Within SCAN, Ag2HgCl2Br2 (#5) (remark: doubtful: it includes the strain energy of another functional's geometry) is found to have a formation energy of -0.56 eV/atom.

Within HSE06, ScMnRhPt (#216) is found to have a formation energy of -1.07 eV/atom.

Within PBEsol+DMFT, L12 Pd3Sn (#221) (-1.5% (111) biaxial strain) is found to have a calculated band gap of 0.00 eV.

Within PET-OMat-S (machine-learned potential), ordered In0.25Al0.75P0.75As0.25 (#38) (at 0.5 gigapascals) is found to have a volume of 22.6 Å³/atom.

TaNi2 (#71) was studied in LAK, where its density of states within about 0.2 eV of the Fermi level equals 0.373 states/eV per atom and its mean Fermi velocity equals 4.556 10⁵ m/s.

SrMg3SnN4 (#8) (+2.25% (001) biaxial strain) was studied in SevenNet-0 (machine-learned potential), where its energy relative to the unstrained cell equals 6.362 meV/atom and its mean in-plane stress, positive in tension equals 2.823 GPa.

Y2VCu3 (#166) was studied in HSE12s, where its volume equals 19.0 Å³/atom.

Within GAM, BeHgMnTe3 (#44) (remark: not the ground state) is found to have an electron effective mass of 0.06 m_e.

Hf2MoIn (#123) (at 2 gigapascals) was studied in PBEsol, where its lowest optical phonon at the zone centre (negative if imaginary) equals 94.99 cm⁻¹.

HfVGe4 (#12) was studied in r2SCAN, where its formation energy equals -0.14 eV/atom.

Zr4TiCu (#123) was studied in PBEsol, where its resistivity times mean free path, ρλ (in the basal plane) equals 9.563 10⁻¹⁶ Ω m², its resistivity times mean free path, ρλ (along c) equals 14.85 10⁻¹⁶ Ω m², its Poisson's ratio (Hill average) equals 0.353, its longitudinal speed of sound in a polycrystal equals 4.763 km/s, its transverse speed of sound in a polycrystal equals 2.270 km/s and its elastic Debye temperature equals 282.4 K.

RuPdInGa (Pmmm) was studied in PET-OMAD-S (machine-learned potential), where its volume equals 15.2 Å³/atom.

inverse Heusler Fe2CoSi was studied in BEEF-vdW (remark: without LO-TO splitting), where its highest zone-center phonon equals 328 cm-1.

Within PBEsol, Au6Sn2Bi3Sb (#38) is found to have a density of states within about 0.4 eV of the Fermi level of 0.444 states/eV per atom, a shear modulus (Hill average) of 17.78 GPa, a Young's modulus (Hill average) of 49.87 GPa, a highest zone-centre vibration of the computed cell of 135.9 cm⁻¹, an energy of mixing from Au3SnSb2 and Au3SnBi2 in the I4/mmm structure of 3.068 meV/atom and a Poisson's ratio (Hill average) of 0.402.

SrBeSbH (#156) (-3% uniaxial deformation along [0001]) was studied in HSE06, where its calculated band gap equals 2.02 eV.

Within rVV10, ordered HfPtSe3.5Te0.5 (#156) (at 8 gigapascals) is found to have a calculated band gap of 0.00 eV.

Experimentally, unstrained Mg2Si (Fm-3m) has a volume of 21.34 Å³/atom (diffraction). Within r2SCAN, Mg2Si (Fm-3m) (+1.5% biaxial strain in the (110) plane) is found to have a volume of 21.7 Å³/atom.

NbRuBi (F-43m) was studied in PBEsol, where its volume equals 20.2 Å³/atom.

RhPt2Zn (Cmmm) was studied in r²SCAN+SOC, where its volume equals 14.3 Å³/atom.

ZrTeH2 (#166) was studied in rVV10 (remark: without LO-TO splitting), where its highest zone-center phonon equals 1176 cm-1.

Within HSE06, Nb2C (#164) (+2.4% (10-10) biaxial strain) is found to have a volume of 14.3 Å³/atom.

Within HSE06, Ta3MoW4 (#123) is found to have a density of states within about 0.2 eV of the Fermi level of 0.430 states/eV per atom.

In the lab, unstrained MgO (rock-salt, Fm-3m) shows a band gap of 7.8 eV (approximate). Within LDA, rock-salt MgO (-1% uniaxial deformation along [001]) is found to have a calculated band gap of 5.06 eV.

Within TASK, LiZnPO4 (#82) is found to have a calculated smallest direct gap of 7.478 eV.